Calculations on Pd₂Pt₂SiGe (space group P4/nmm, tetragonal) ((2,2) superlattice) with DFT (LDA) yield a theoretical band gap of 0.00 eV.
Calculations on SiGeSe₂S₂ (space group P2₁, monoclinic) ((2,2) superlattice) with vdW-DF-C09 yield a theoretical band gap of 1.96 eV.
With DFT-HSE06, we obtain for a two-dimensional crystal of ZnSnS₂ (bilayer, one layer rotated by 180°, S at the hollow site) a theoretical band gap of 0.00 eV.
With B3PW91, we obtain for RbAlP (space group C2/m) a theoretical band gap of 1.65 eV.
Calculations on Bi₂InSr (space group P4/mmm, tetragonal) with DFT-HSE06 yield a theoretical band gap of 0.00 eV.
Calculations on AgCo₂ (space group I4/mmm, tetragonal) with AM05 yield a theoretical band gap of 0.00 eV.
When CaSi2 (Cc type, tetragonal) is measured, the band gap is 0 eV (a metal, no gap). With DFT-HSE06, we obtain for AlB2-type CaSi₂ a theoretical band gap of 0.00 eV.
When ZrO2 (phase not stated) is measured, the band gap is 5.8 eV (gate oxide). Calculations on rutile-type ZrO₂ with DFT-HSE06 yield a theoretical band gap of 5.26 eV.
Calculations on BiZnCaH (space group P3m1, trigonal) with r2SCANh yield a theoretical band gap of 1.42 eV.
Calculations on Al₂ZnAg₄Mn (space group P4/mmm, tetragonal) with vdW-DF-cx yield a theoretical band gap of 0.00 eV.
Calculations on Hf2CoNi (space group Amm2) with DFT-HSE06 yield a theoretical band gap of 0.00 eV.
Calculations on ordered Hf₀.₅Ti₀.₅V₃ (space group P2₁/m, monoclinic) ((2,2) superlattice) with r2SCAN+D3(BJ) yield a theoretical band gap of 0.00 eV.
With HSE06+D3(BJ), we obtain for Sn₄S₅Se₂Te (space group P3m1, trigonal) a theoretical band gap of 0.00 eV.
With DFT-HSE06, we obtain for AlPdY₂ (space group Amm2, orthorhombic) a theoretical band gap of 0.00 eV.
In the lab, CdSiO3 (P21/c) shows a band gap of 5.1 eV (powder, 10 K, synchrotron UV-VUV luminescence excitation edge). With DFT-HSE06, we obtain for CdSiO3 (space group Pm-3m) a theoretical band gap of 2.47 eV.
With HSE06+D3(BJ), we obtain for BiSmO₂Br₂ (space group P4mm, tetragonal) ((1,1) superlattice) (remark: doubtful) a theoretical band gap of 2.41 eV.
Calculations on PtNiPd₂Si₂ (space group P2₁/m, monoclinic) ((4,4) superlattice) with r2SCAN+rVV10 yield a theoretical band gap of 0.00 eV.
Calculations on AgYO₂ (space group P6₃/mmc, hexagonal) with DD-r2SCANH yield a theoretical band gap of 4.41 eV.
Calculations on LiSrSbTe₃ (space group P2₁/m, monoclinic) with DFT-HSE06 yield a theoretical band gap of 1.33 eV.
Calculations on ZrI₂Cl (space group Ama2, orthorhombic) with optPBE-vdW yield a theoretical band gap of 0.00 eV.
Calculations on MnCu4ZnGa2 (space group P4/mmm) with AM05 yield a theoretical band gap of 0.00 eV.
Calculations on AlPtY₂ (space group Amm2, orthorhombic) with DFT-HSE06 yield a theoretical band gap of 0.00 eV.
With DFT-PBEsol, we obtain for Re₂S₂TeSe (space group Imm2, orthorhombic) ((1,1) superlattice) a theoretical band gap of 0.00 eV.
Experimentally, La2S3 (phase not stated) has a band gap of 2.8 eV. Calculations on La₂S₃ (space group P2₁/m, monoclinic) with TPSSh yield a theoretical band gap of 1.48 eV.
With DFT-HSE06, we obtain for NaLaNiCuAs2 (space group P-6m2) (2 + 2 superlattice) a theoretical band gap of 0.00 eV.
Calculations on Hg₂CuBSe₂S₂ (space group P4̄, tetragonal) ((2,2) superlattice) with DFT-HSE06 yield a theoretical band gap of 0.98 eV.
With DFT-HSE06, we obtain for In₂Cd₂AuRh (space group P4mm, tetragonal) ((3,3) superlattice) a theoretical band gap of 0.00 eV.
With DFT-HSE06, we obtain for SrSbO₂Br (space group P2₁/m, monoclinic) a theoretical band gap of 4.30 eV.
Calculations on Ni₂N (space group Pnnm, orthorhombic) with DFT-PBEsol yield a theoretical band gap of 0.00 eV.
Calculations on Ir₃Cd₃Nb₂ (space group R3̄m, rhombohedral) ((1,1) superlattice) with vdW-DF-cx yield a theoretical band gap of 0.00 eV.
Experiment gives RhZr2 (I4/mcm) a band gap of 0 eV (a metal, no gap). With revTPSS, we obtain for RhZr₂ (space group I4/mmm, tetragonal) a theoretical band gap of 0.00 eV.
With DFT-HSE06, we obtain for ScCd₂N (space group R3̄m, rhombohedral) a theoretical band gap of 0.00 eV.